Computed values

With PBEsol, we obtain for ordered Sc0.75Ga0.25N [R-3m, rhombohedral] (on the lattice of Sc3InN4) a static relative permittivity of 75.2.

With PBEsol, we obtain for SiC [P3m1, trigonal] (-2.4% biaxial strain in the (10-10) plane) a static relative permittivity of 10.4. In experiments on unstrained SiC (phase not stated), the static permittivity is 10.03.

Calculations on cubic ZrO2 [Fm-3m] (at 6 GPa) with PBE yield a static relative permittivity of 40.1. When ZrO2 (cubic, Fm-3m) at ambient pressure is measured, the static permittivity is 27.2.

With PBEsol, we obtain for ordered Sn0.5Si0.5O2 [F-43m, cubic] (on the lattice of TiSiO4) a static relative permittivity of 4.9.

Calculations on Ca2ZnN2 [I4/mmm, tetragonal] (+0.8% biaxial strain in the (001) plane) with PBEsol (remark: doubtful) yield a static relative permittivity of 15.9.

With PBEsol, we obtain for ordered BaHf0.5Zr0.5O3 [P4/mmm, tetragonal] a static relative permittivity of 53.4.

With PBE+D3(BJ)-ATM, we obtain for rutile GeO2 a static relative permittivity of 14.7. As measured, GeO2 (P42/mnm) has a static permittivity of 14.5 (single crystal, in the basal plane, infrared reflectance).

Calculations on NaLiSiH6 [F-43m, cubic] with PBE yield a static relative permittivity of 9.2.

Calculations on HfSi2N4 [I-42d] with PBE yield a static relative permittivity of 27.9.

With PBEsol, we obtain for anhydrite (CaSO4) (-4.5% biaxial strain in the (010) plane) a static relative permittivity of 7.1. In the lab, unstrained CaSO4 (Cmcm) shows a static permittivity of 5.6.

Calculations on Li2HfF6 [P-31m] with PBE yield a static relative permittivity of 9.5.

Calculations on ReO3-type AlF3 with PBE+D3(BJ) yield a static relative permittivity of 4.8. Experimentally, AlF3 (R-3c) has a static permittivity of 6.